DFT results

Formula, Symmetry, Case, Method, Heat of formation [eV per atom], measured
CaGa2WTe6, P1, -, r²SCAN, -0.56, -
orthorhombic RhNb2O7, "Pnna, #52", -, r2SCAN+rVV10, -2.27, -
Ta2CoZn, P4/nmm, no spin, r²SCAN, -0.02, -
triclinic GeSeS2, "P-1, #2", -, r²SCAN, -0.24, -
triclinic GeS4, "P1, #1", -, r2SCAN+rVV10, -0.22, -
hexagonal CuZr2MoN4, "P63/mmc, #194", -, r²SCAN, -0.93, -
monoclinic HgZnAs4, "C2, #5", -, r²SCAN, -0.06, -
orthorhombic MnFeSe2I, "Pmmm, #47", -, r2SCAN+rVV10, -0.32, -
orthorhombic VRh2, "Immm, #71", -, r²SCAN, -0.32, -
hexagonal Ba2CrRuO6, "P63mc, #186", -, r²SCAN, -2.43, -
LaVF7, Pmmn, -, r2SCAN+U+rVV10, -3.65, -
monoclinic AsO, "P21/c, #14", -, r2SCAN+rVV10, -0.87, -
tetragonal HgF2, "P42/mnm, #136", -, r²SCAN, -1.56, "HgF2 (fluorite (C1), Fm-3m): formation enthalpy = -422.6 kJ/mol (298.15 K)"
orthorhombic WFeSi2, "Pbam, #55", -, r²SCAN, -0.17, -
monoclinic Bi2FeO5, "P21, #4", -, r2SCAN+U, -1.33, -
monoclinic Ga8C, "P21, #4", -, r²SCAN, 0.04, -
orthorhombic CaHfO, "Pmmn, #59", non-spin-polarized, r²SCAN, -2.08, -
triclinic Ti3SiO6, "P-1, #2", -, r2SCAN+U, -3.04, -
tetragonal Fe4PS3, "P4mm, #99", -, r²SCAN, -0.39, -
orthorhombic MnGaAlTe4, "Pmn21, #31", -, r2SCAN+rVV10, -0.46, -
InVMoF6, Ima2, -, r²SCAN, -2.58, -
orthorhombic CaMgFeTe3, "Pmc21, #26", -, r²SCAN, -0.92, -
CoRu2, P-3m1, -, PBEsol, 0.07, -
rhombohedral Al(PF6)3, "R32, #155", -, r2SCAN+rVV10, -2.94, -
monoclinic Co2AsP, "P21/m, #11", -, r²SCAN, -0.34, -
covellite CuS, P63/mmc, -, r²SCAN, -0.29, "formation enthalpy = -53.1 kJ/mol, or -0.275 eV/atom (298 K)"
tetragonal AgSc2O2(PO4), "P42/mcm, #132", -, r2SCAN+rVV10, -2.72, -
monoclinic MnCoGe2, "P21/m, #11", -, r²SCAN, -0.05, -
orthorhombic AgZn5C3, "Pmc21, #26", -, r²SCAN, 0.01, -
NbRuIn2Sn3, P-421m, no spin, r²SCAN, -0.01, -
orthorhombic Hf2Ni5N, "Cmcm, #63", -, r²SCAN, -0.67, -
As2Se3, C2/m, -, r2SCAN+D4, -0.12, "As2Se3 (P21/c): formation enthalpy = -85.9 kJ/mol (at 298 K, by fluorine combustion calorimetry)"